First-principles data

formula & space group & system & method & remark & result & experiment \\
\hline
monoclinic Ge₄SSe₂Te & Pm & +4.5% strain along [001], no Poisson relaxation & rev-vdW-DF2 & - & mean distance to the nearest neighbour 2.562 Å; shortest distance from S to its first shell of neighbours 2.413 Å; longest distance from S to its first shell of neighbours 2.525 Å & - \\
orthorhombic calcium lead titanium oxide (CaPbTi₂O₆) & Pmm2 & - & SevenNet-0 (machine-learned potential) & doubtful: it relaxed to a cell whose proportions differ from the given one's by over 8% & shear modulus (Hill average) 36.63 GPa; Young's modulus (Hill average) 92.73 GPa & - \\
rhombohedral cadmium zinc tin oxide (CdZnSn₂O₆) & R3 & - & SevenNet-0 (machine-learned potential) & - & energy of formation -1.50 eV per atom & - \\
zinc-blende Si₀.₅Ge₀.₅ & F4̄3m & - & Tersoff (force field) & - & shear modulus (Hill average) 56.96 GPa; Young's modulus (Hill average) 140.1 GPa; energy relative to the P3m1 structure -0.41 meV/atom & - \\
rhombohedral lead hafnium titanium oxide (Pb₂HfTiO₆) & R3m & - & PBEsol & - & calculated band gap 2.51 eV & - \\
BiSb3Se2Te4 & - & sheet, +1% uniaxial strain along a shortest lattice vector, other dimensions held & PBEsol & - & ionization potential 5.12 eV & - \\
monoclinic InSe & C2/m & +2.25% (010) biaxial strain & PET-OMAD-S+D3(BJ) (machine-learned potential) & without LO-TO splitting & top optical phonon 206 cm⁻¹ & unstrained InSe (gamma (layered), R3m): highest zone-centre phonon = 227 cm⁻¹ (Raman) \\
Sr2CuTl2O6 & Cmce & -2.4% uniaxial strain along [010] & PBE+D3(BJ) & - & density of states within about 0.4 eV of the Fermi level 0.139 states/eV per atom & - \\
tetragonal ordered Na₂S₀.₅Se₀.₅ & P4/mmm & -2% (001) biaxial strain & PBEsol & - & lattice constant a 4.591 Å; lattice constant c 6.724 Å; density 2.379 g/cm³; mean distance to the nearest neighbour 2.825 Å; shortest distance from Na to its first shell of neighbours 2.815 Å; longest distance from Na to its first shell of neighbours 3.463 Å & - \\
YAlO3 & R-3c & +1.5% biaxial strain in the (0001) plane & PBEsol & - & lattice constant a 5.335 Å; lattice constant c 12.50 Å; density 5.297 g/cm³; mean distance to the nearest neighbour 1.975 Å; shortest distance from O to its first shell of neighbours 1.906 Å; longest distance from O to its first shell of neighbours 1.906 Å & unstrained YAlO3 (orthorhombic perovskite, Pnma): density = 5.35 g/cm³ \\
Mg2GeSiO6 & Cc & - & LDA & - & calculated band gap 3.58 eV & - \\
NbTi3O8 & Pmm2 & +2.4% biaxial strain in the (010) plane & r2SCAN & - & lattice constant a 3.950 Å; lattice constant b 5.919 Å; lattice constant c 9.163 Å; density 2.825 g/cm³; mean distance to the nearest neighbour 1.877 Å; shortest distance from Ti to its first shell of neighbours 1.795 Å & - \\